Simulation summary

* Na5InS4 (P2_1/m, No. 11), (001) surface plane, thickness t = 15.6 Å: DFT-r2SCAN specific surface energy 0.35 J/m²
* Sc5Pd4Au (P4/mmm, No. 123), neutral v(Pd) defect (site 1 of 2), 40 atoms per supercell, pure elements as reference: DFT-PBEsol (remark: doubtful) E_f 2.19 eV
* La2Ti2SiO9 (C2/m, No. 12), Ca(La) defect (19-fold site), 1 out of 4: DFT-HSE06 calculated HOMO-LUMO energy gap ΔEHL 2.260 eV, net spin magnetisation per cell 1 μ_B, largest on-site spin moment 0.438 μ_B
* Ti2PtAl3 (P6_3/mmc, No. 194), (10-10) surface plane, thickness t = 4.5 Å: PBEsol+DMFT maximum PM-phase persistent d-shell moment 0.561 μ_B, largest equal-time local magnetic moment of any d shell 1.712 μ_B, quasiparticle mass renormalisation 1.424
* Ti2TaGe2 (P4/mbm), neutral Ta vacancy, 30-atom cell: LAK density of states within about 0.4 eV of the Fermi energy 0.529 states/eV per atom
* TiRuIrAl (F-43m, No. 216), (110) surface plane, thickness t = 10.7 Å: DFT-r2SCAN electron work function 4.56 eV
* Pb4CdSeS2Te2 (C2/m, No. 12): SevenNet-0 (machine-learned potential) modulus of rigidity (Hill average) 14.58 GPa, Young's modulus E in the Hill approximation 39.16 GPa, highest Gamma-point phonon wavenumber of the calculated cell 201.1 cm-1, energy of mixing ΔE_mix (reference states: Pb4CdSe3Te2 and Pb4CdS3Te2, both in space group R-3m) 0.317 meV/atom, Hill-averaged Poisson ratio 0.343, polycrystalline P-wave velocity 2.837 km/s
* RuTlF6 (R-3m, No. 166): DFT-r2SCAN conduction-band effective mass 2.37 m0
* NiPd3Si4 (I4mm, No. 107): SevenNet-0 (machine-learned potential) average volume per atom 13.7 Å^3/atom
* V2AgO6 (P-1), (100) surface, 13.8 Å film: DFT-r2SCAN (remark: doubtful: it includes the strain energy of another functional's geometry) specific surface energy 0.49 J/m²
* In5PAs2Sb2 (Imm2, No. 44), Al(In) defect (next to 2 P and 2 Sb), Al doping level: 10%: HSE12 calculated width of the largest electronic gap close to EF 0.771 eV, calculated HOMO-LUMO energy gap ΔEHL 0.771 eV
* Hf2RuRh (P4/mmm), (110) surface, 4.5 Å film: DFT-PBEsol specific surface energy 1.96 J/m²
* Al2SiS (I-42d): DFT-PBEsol conduction-band effective mass 0.33 m0
* Fr2GeAs2 (Ibam): DFT-PBEsol directionally averaged hole effective mass (harmonic mean) 0.821 m0, modulus of rigidity (Hill average) 6.82 GPa, Young's modulus E in the Hill approximation 18.04 GPa, Hill-averaged Poisson ratio 0.323, polycrystalline P-wave velocity 2.092 km/s
* V2Pd (P4/nmm, No. 129): rev-vdW-DF2 density of states within about 0.4 eV of the Fermi energy 0.947 states/eV per atom
* Sr2CoTcO6 (I4/m, No. 87), (100) surface plane, thickness t = 5.5 Å: DFT-HSE06 (remark: not the ground state; doubtful: it includes the strain energy of another functional's geometry) specific surface energy 0.67 J/m²
* ZrHg (P4/mmm), Hf substituting for Zr, 1 in 16: DFT-PBEsol ΔE_sub 0.27 eV
* CaPd2P2 (P2/m, No. 10), Ta(Ca) defect, 1 out of 6: optPBE-vdW density of states within about 0.4 eV of the Fermi energy 0.404 states/eV per atom
* CsK2At3 (P-3m1, No. 164): DFT-PBEsol (remark: without LO-TO splitting) ω_max(Γ) 116 cm-1
* Al8C3N4 (R-3m, No. 166), Cu(Al) defect (next to 1 C and 3 N), 1 out of 24: DFT-r2SCAN ΔE_sub 4.91 eV
* tetragonal SrTiO3 (I4/mcm), Zn substituting for Ti, 1 in 8: r²SCAN+rVV10 calculated width of the largest electronic gap close to EF 1.833 eV, calculated HOMO-LUMO energy gap ΔEHL 0.000 eV; vs measured: SrTiO3 (perovskite, I4/mcm): band gap = 3.25 eV (single crystal, 8 K, time-gated photoluminescence)
* CoNi3Cu3 (R3m, No. 160): PBEsol+DMFT maximum PM-phase persistent d-shell moment 0.917 μ_B, largest equal-time local magnetic moment of any d shell 1.634 μ_B, quasiparticle mass renormalisation 2.232
* Ba3MgY3Se8 (R-3m), Te substituting for Se (6-fold site), 1 in 16: r²SCAN+SOC density of states within about 0.4 eV of the Fermi energy 0.216 states/eV per atom
* Ba2SeH2 (I4/mmm, No. 139): DFT (LDA) modulus of rigidity (Hill average) 21.90 GPa, Young's modulus E in the Hill approximation 56.60 GPa, Hill-averaged Poisson ratio 0.292, polycrystalline P-wave velocity 3.769 km/s, transverse wave speed cT in a polycrystalline solid 2.042 km/s, elastic Debye temperature θD 240.4 K
* SiSn (Fmmm, No. 69), neutral v(Sn) defect, 32-atom supercell: DFT-r2SCAN density of states within about 0.4 eV of the Fermi energy 0.202 states/eV per atom
* SrNiTeO6 (P312, No. 149), neutral v(O) defect, 27 atoms per supercell, pure elements as reference: DFT-r2SCAN E_f 2.25 eV
* ZnTaVO6 (Cm, No. 8): EV93 (remark: doubtful) conduction-band effective mass 3.09 m0
* Mg2RhIn3 (Pmma, No. 51), neutral v(In) defect (8-fold site), 24-atom supercell: DFT-r2SCAN density of states within about 0.4 eV of the Fermi energy 0.398 states/eV per atom
* La4InTe3 (I4/mmm), neutral Te vacancy (site 1 of 2), 32-atom cell: r²SCAN+D3(BJ) density of states within about 0.4 eV of the Fermi energy 0.533 states/eV per atom
* LiAgSb2O4 (Pm, No. 6): SOGGA conduction-band effective mass 1.09 m0
* In3Se4 (P-43m, No. 215), P(Se) defect, 1 out of 16: MACE-MPA-0 (machine-learned potential) ΔE_sub 0.38 eV
* tau-boride Co20Al3B6, S(B) defect, 1 out of 6: DFT-PBEsol density of states within about 0.4 eV of the Fermi energy 1.064 states/eV per atom, DOS spin polarization near EF -38.32 %, largest on-site spin moment 1.174 μ_B